AuNiTe2 [R-3m, rhombohedral] (at the lattice parameters of AgNiTe2) was studied in r²SCAN, where its avg. NN distance r_NN equals 2.719 Å and its mean distance between the gold site and the 6 closest atoms equals 2.976 Å. Ca2CuO3 [Immm, orthorhombic] (under biaxial strain of -2% in the (100) plane) was studied in r²SCAN, where its computed bandgap equals 0.00 eV. When unstrained Ca2CuO3 (Immm) is measured, the band gap is 1.7 eV (electron spectroscopy). Within PBEsol+D3(BJ), Al4AsBi3 [Pmm2, orthorhombic] is found to have a computed bandgap of 0.00 eV. YAgS2 [P2/m, monoclinic] was studied in r²SCAN, where its total (electronic + ionic) dielectric constant equals 15.5. Ti2Au3 [P4/nmm] was studied in MACE-MPA-0 (machine-learned potential), where its formation enthalpy equals -0.41 eV per atom. Al4Se3S3 [Cm, monoclinic] (+1% uniaxial deformation along [001]) was studied in r²SCAN+D3(BJ), where its strain energy equals 0.719 meV per atom and its stress along the uniaxial loading direction (positive for tension) equals 1.091 GPa. Within MACE-MPA-0 (machine-learned potential), MgScAuCu [F-43m, cubic] is found to have an incompressibility of 73 GPa. Within OFR2, Ti2Co [I4/mmm] (at 4 GPa) is found to have a cell volume per atom of 13.6 A^3/atom. Experiment gives Ti2Co (Fd-3m) at ambient pressure a volume of 12.70 Å³/atom (diffraction). Within PET-OMat-S (machine-learned potential), MgCrF6 [R-3, rhombohedral] is found to have a softest optical mode frequency at q = 0 (negative if unstable) of 92.68 cm^-1. Within MACE-MPA-0 (machine-learned potential), Ti2NbAl5 [Pmmm, orthorhombic] is found to have a cell volume per atom of 16.1 A^3/atom. Within HSE06+BSE, GaCl2I [P-1] is found to have a lowest direct exciton binding energy of 1.884 eV, an E_X (lowest bright state) of 3.446 eV and a refractive index at 589 nm including excitonic effects of 1.947. Ni2PdSn [P63/mmc, hexagonal] was studied in PET-OMat-S (machine-learned potential), where its formation enthalpy equals -0.15 eV per atom. Ba2SrHf3O9 [P-3m1] was studied in PBEsol, where its computed minimum vertical band gap equals 3.736 eV. YGaO2Te [P4mm, tetragonal] was studied in LDA, where its DOS within ~0.2 eV of E_F equals 0.137 states/eV per atom. Within PBEsol, Al2O3 [R3m, rhombohedral] (under biaxial strain of +3% in the (0001) plane) (remark: without LO-TO splitting) is found to have a highest Γ-point phonon frequency of 730 cm^-1. Experiment gives unstrained Al2O3 (corundum, R-3c) a highest zone-centre phonon of 751 cm⁻¹ (ceramic, Raman backscattering). Ti3Cu4Sn2 [P-62m, hexagonal] was studied in r²SCAN (remark: doubtful), where its electron-phonon resistivity at 300 K equals 175.6 micro-ohm cm. Within CHGNet 0.3.0 (machine-learned potential), B20 PtAl [P213] (+1.6% biaxial strain in the (111) plane, other dimensions held) (remark: without LO-TO splitting) is found to have a highest Γ-point phonon frequency of 266 cm^-1. Within SOGGA, Cu2CdSnS2Se2 [C2] (+1.5% biaxial strain in the (001) plane) is found to have a softest optical mode frequency at q = 0 (negative if unstable) of 50.24 cm^-1. Within PBEsol, FrRb2Ag3As2 [R-3m] is found to have an average electron effective mass of 0.26 m0. BaCaZn [P4/nmm] was studied in HSEsol+SOC, where its DOS within ~0.2 eV of E_F equals 0.837 states/eV per atom. SrAu2GeS2Se2 [C2, monoclinic] was studied in r²SCAN (remark: without LO-TO splitting), where its highest Γ-point phonon frequency equals 375 cm^-1. CdHg3Zn2Se6 [P1, triclinic] was studied in MACE-MPA-0 (machine-learned potential), where its polycrystalline transverse sound velocity equals 1.543 km/s and its Debye temperature from elastic constants equals 169.5 K. MgIrZn2 [P4/mmm, tetragonal] was studied in HSE06, where its stiffness matrix element C13 equals 100.5 GPa, its stiffness matrix element C33 equals 174.6 GPa, its stiffness matrix element C44 equals 74.70 GPa, its Poisson's ratio (Hill) equals 0.314, its isotropic aggregate V_P equals 4.465 km/s and its polycrystalline transverse sound velocity equals 2.325 km/s. Y2NBi [P4/nmm, tetragonal] (under biaxial strain of +2% in the (110) plane) was studied in r²SCAN, where its softest optical mode frequency at q = 0 (negative if unstable) equals 47.46 cm^-1. Within PET-OMat-S (machine-learned potential), Al4N3As [Cm, monoclinic] is found to have a max. Γ phonon freq. (computed cell) of 625.3 cm^-1. Within LDA+SOC, NaLiMgTe2 [P3m1, trigonal] is found to have a computed minimum vertical band gap of 1.431 eV. Mg2STe [P3m1, trigonal] was studied in r²SCAN, where its mass per unit volume equals 3.106 g/cc, its avg. NN distance r_NN equals 2.540 Å, its cell length a equals 4.291 Å, its c equals 6.982 Å and its mean distance between the magnesium site and the 4 closest atoms equals 2.633 Å. GeCl2 [Pnma] was studied in PET-MAD-S 1.6+D3(BJ) (machine-learned potential), where its cell volume per atom equals 29.6 A^3/atom. Within r²SCAN, Ta3NbC2N2 [Pmm2, orthorhombic] is found to have a DOS within ~0.2 eV of E_F of 0.497 states/eV per atom. Within optPBE-vdW, C54 TiGe2 [Fddd] is found to have a DOS within ~0.2 eV of E_F of 0.378 states/eV per atom. Ba2Ag2S2Se [C2/m, monoclinic] was studied in PBEsol (remark: doubtful), where its total (electronic + ionic) dielectric constant equals 13.3. Within PBEsol, PuCl3 [P63/m] (+1.5% biaxial strain in the (0001) plane) is found to have a net spin moment of 1.25 μB per atom.